Calculated properties

Hf3 O8 Zr1 in I-42m, No. 121, -2% [001] uniaxial strain by GGA-PBEsol (remark: doubtful) => hole eff. mass (directional harmonic avg.) 1.924 m_e
Ge3 Si1 in P-6m2, No. 187, -1% [0001] uniaxial strain by SCAN => calculated Eg (direct) 0.234 eV
defect chalcopyrite mercury thiogallate, -1% [001] uniaxial strain by PBE+D3(BJ) => calculated Eg (direct) 1.751 eV; vs experiment: unstrained HgGa2S4 (I-4): smallest direct gap 2.84 eV
RuCoNi2Al4 in Pmmm by GGA-PBE (remark: doubtful: it includes the strain energy of another functional's geometry) => formation energy -0.6 eV/atom
Ag4CuNiSn2 in Pm by GGA-PBEsol => density of states N(E) averaged over approximately EF ± 0.2 eV 0.397 states/eV per atom
B1 potassium chloride by PBEsol+D3 => V/N 31 A^3/atom; vs experiment: volume 31.15 Å³/atom (diffraction)
As1 Ga1 In1 P1 in R3m, No. 160 by PBE+D3(BJ) => V/N 24 A^3/atom
In2 S1 Se1 in R3m, No. 160, sheared by +3.38% between the [1-100] and [0001] axes by SevenNet-l3i5+D3(BJ) (machine-learned potential) (remark: without LO-TO splitting) => highest phonon wavenumber at q = 0 (without LO–TO splitting) 263 1/cm
La2 O6 Pb1 Zr1 in R32, No. 155 by GGA-PBEsol => hole eff. mass (directional harmonic avg.) 2.135 m_e
Au1 In4 Ni6 Pd1 in Pmm2, No. 25, (001) biaxial strain, ε∥ = +1.6%, ε⊥ = 0 by GGA-PBE => mean nearest-neighbour (NN) spacing 2.587 Å, minimum first-shell distance around Pd 2.554 Å, distance from Pd to its farthest first-shell neighbor 2.638 Å
O5 Sn1 W1 in Pm, No. 6, +2.4% [001] uniaxial strain by GGA-PBEsol => E(ε) − E(0) 1.444 meV/atom, uniaxial normal stress (compression negative) 1.709 GPa
Cd2SSe in P3m1, -3.6% biaxial strain in the (0001) plane by PBE+D3(BJ) => E(ε) − E(0) 20.67 meV/atom, avg. in-plane stress (+ = tension) -3.112 GPa
iron platinum (FePt) in Pm-3m, No. 221 by PET-OMat-S (machine-learned potential) (remark: not the ground state; without LO-TO splitting) => highest phonon wavenumber at q = 0 (without LO–TO splitting) 175 1/cm
Cd1 Te2 Zn1 in R3m, No. 160, -1% [11-20] uniaxial strain by GGA-PBE => cell parameter a 4.520 Å, lattice parameter c 22.32 Å, calculated density 5.500 g/cm3, mean nearest-neighbour (NN) spacing 2.723 Å, minimum first-shell distance around Te 2.673 Å, distance from Te to its farthest first-shell neighbor 2.852 Å
alpha′-Ag3In by GGA-PBEsol => cell parameter a 4.138 Å, calculated density 10.28 g/cm3, mean nearest-neighbour (NN) spacing 2.926 Å; vs experiment: a = 4.144 Å (diffraction)
Hf1 O8 Ti1 Zr2 in C222, No. 21, (001) plane strained biaxially by +3.6% by r²SCAN => calculated Eg (direct) 3.522 eV
TaNbS5 in Cmcm by GGA-PBE => V/N 34 A^3/atom
Co1 Ni4 Si10 in Immm, No. 71, (010) biaxial strain, ε∥ = +2%, ε⊥ = 0 by GGA-PBEsol => E(ε) − E(0) 11.05 meV/atom, avg. in-plane stress (+ = tension) 6.587 GPa
F4 Mg1 Zn1 in I41/amd, No. 141, external pressure of 7.5 GPa by PBE+D3 => V/N 10 A^3/atom
Co1 Cu1 in P-6m2, No. 187, +2% [11-20] uniaxial strain by GGA-PBEsol => calculated bandgap 0.0 eV
L1₁-ordered PtCu, -2% [0001] uniaxial strain by GGA-PBE => V/N 14 A^3/atom
tin monoxide (SnO), 2D sheet, strained -2% along both in-plane axes by GGA-PBE (remark: without LO-TO splitting) => highest phonon wavenumber at q = 0 (without LO–TO splitting) 523 1/cm
AlB3P4 in Imm2 by PBE+D3(BJ) => calculated density 2.266 g/cm3, mean nearest-neighbour (NN) spacing 1.910 Å, cell parameter a 3.336 Å, unit-cell edge length b 13.47 Å, lattice parameter c 5.977 Å, mean first-shell distance ⟨R⟩ for the P site 1.911 Å
MnP-type nickel germanide, sheared by +4.5% between the [010] and [001] axes by PET-MAD-S 1.6 (machine-learned potential) => E(ε) − E(0) 5.420 meV/atom, shear stress τ 2.904 GPa
Ge1 N2 O1 Si1 in Cc, No. 9, +2% axial strain along [010] at fixed cross-section by GGA-PBEsol => static k value 7
L12 PtNi3 in Pm-3m, No. 221 by GGA-PBEsol => formation energy -0.1 eV/atom
Ge1 Si5 in I-4m2, No. 119, (001) plane strained biaxially by -0.75% by r²SCAN => V/N 20 A^3/atom
Al1 B3 N4 in Imm2, No. 44, external pressure of 3 GPa by revPBE+D3 => calculated Eg (direct) 2.663 eV
Al1 In3 P4 in Pmm2, No. 25 by PET-OMAD-S+D3(BJ) (machine-learned potential) => G_VRH 32.17 GPa, Hill Young's modulus EH 84.32 GPa, Poisson's ratio (Hill) 0.311, Vickers hardness HV from an empirical formula 4.857 GPa, polycrystalline P-wave velocity 5.160 km/s, S-wave velocity of the polycrystalline material 2.705 km/s
Au5 B2 Mg2 V1 in P4/mbm, No. 127 by GGA-PBE => largest single-site spin moment (m_max) 1.760 μ_B
Hf2 K1 O6 Sc1 in Amm2, No. 38 by r²SCAN => calculated bandgap 3.9 eV
WAlCrN3 in R32 by BLYP (remark: doubtful: it includes the strain energy of another functional's geometry) => formation energy -0.6 eV/atom